DFT results

We ran r2SCAN on MgCdS2 (Cm) (remark: without LO-TO splitting) and found that its highest-frequency Γ mode without LO–TO splitting is 347 cm^-1.
When KCuSe (P6_3/mmc) is calculated with r2SCAN (remark: without LO-TO splitting), the highest-frequency Γ mode without LO–TO splitting is 189 cm^-1.
We ran r2SCAN+rVV10 on Ba4Se3S (R-3m) (remark: without LO-TO splitting) and found that its highest-frequency Γ mode without LO–TO splitting is 217 cm^-1.
When Y3Ga5SiO14 (P3) is calculated with r2SCAN (remark: without LO-TO splitting), the highest-frequency Γ mode without LO–TO splitting is 940 cm^-1.
When RbTl(SO4)2 (R32) is calculated with r2SCAN (remark: has imaginary modes; without LO-TO splitting), the highest-frequency Γ mode without LO–TO splitting is 1262 cm^-1.
We ran r2SCAN+U on VP2O7 (Fdd2) (remark: without LO-TO splitting) and found that its highest-frequency Γ mode without LO–TO splitting is 1356 cm^-1.
We ran r2SCAN+U on Bi2ZnCoO6 (R3) (remark: without LO-TO splitting) and found that its highest-frequency Γ mode without LO–TO splitting is 600 cm^-1.
We ran r2SCAN+U on Zn2CoWO6 (R3) (remark: without LO-TO splitting) and found that its highest-frequency Γ mode without LO–TO splitting is 819 cm^-1.
We ran r2SCAN on CaBiRuO6 (P-31c) (remark: without LO-TO splitting) and found that its highest-frequency Γ mode without LO–TO splitting is 656 cm^-1.
We ran r2SCAN+U on Ba2CoSi2O7 (P-42_1m) (remark: without LO-TO splitting) and found that its highest-frequency Γ mode without LO–TO splitting is 986 cm^-1.
We ran r2SCAN on Na2Cu2Si4O11·2H2O (P-1) (remark: has imaginary modes; without LO-TO splitting) and found that its highest-frequency Γ mode without LO–TO splitting is 3818 cm^-1.
We ran r2SCAN on Ag3Co(CN)6 (P-31m) (remark: without LO-TO splitting) and found that its highest-frequency Γ mode without LO–TO splitting is 2266 cm^-1. When Ag3Co(CN)6 (P-31m) is measured, the highest zone-centre phonon is 2205 cm⁻¹ (80 K, Raman spectroscopy).
When LiZrNiGa (F-43m) is calculated with r2SCAN (remark: without LO-TO splitting), the highest-frequency Γ mode without LO–TO splitting is 438 cm^-1.
We ran r2SCAN+rVV10 on γ′-gallium selenide (remark: without LO-TO splitting) and found that its highest-frequency Γ mode without LO–TO splitting is 310 cm^-1. When GaSe (R-3m) is measured, the highest zone-centre phonon is 308 cm⁻¹ (film, 75 nm, Raman).
We ran r2SCAN+rVV10 on BaLaCuSeS2 (Cmcm) (remark: without LO-TO splitting) and found that its highest-frequency Γ mode without LO–TO splitting is 265 cm^-1.
When GaAlSbAs (R3m) is calculated with r2SCAN+rVV10 (remark: without LO-TO splitting), the highest-frequency Γ mode without LO–TO splitting is 364 cm^-1.
We ran r2SCAN+rVV10 on SiTeSe (C2/m) (remark: has imaginary modes; without LO-TO splitting) and found that its highest-frequency Γ mode without LO–TO splitting is 517 cm^-1.
We ran r2SCAN on KHoW2O8 (C2/c) (remark: without LO-TO splitting) and found that its highest-frequency Γ mode without LO–TO splitting is 941 cm^-1.
We ran r2SCAN+rVV10 on CsCuO (Cmcm) (remark: without LO-TO splitting) and found that its highest-frequency Γ mode without LO–TO splitting is 633 cm^-1.
When Cs3ReO5 (Cmcm) is calculated with r2SCAN (remark: without LO-TO splitting), the highest-frequency Γ mode without LO–TO splitting is 878 cm^-1.
We ran r2SCAN on rubidium triborate (P2_12_12_1) (remark: without LO-TO splitting) and found that its highest-frequency Γ mode without LO–TO splitting is 1497 cm^-1.
We ran r2SCAN on Ca6Si2NF (Fm-3m) (remark: has imaginary modes; without LO-TO splitting) and found that its highest-frequency Γ mode without LO–TO splitting is 475 cm^-1.
We ran r2SCAN on SrTm2O4 (Pnma) (remark: without LO-TO splitting) and found that its highest-frequency Γ mode without LO–TO splitting is 626 cm^-1.
We ran r2SCAN+rVV10 on BaCa5Te6 (C2/m) (remark: without LO-TO splitting) and found that its highest-frequency Γ mode without LO–TO splitting is 215 cm^-1.